Computed values

Compound, Symmetry, measured, Theory, Remark, Compression modulus [GPa]
Sr3In3Si2TaO14, No. 150, -, DFT (r2SCAN), doubtful: the cell is unstable against strain in DFT, 96
rhombohedral GeSe, -, GeSe (Pnma): bulk modulus 37.9 GPa, PW91, -, 37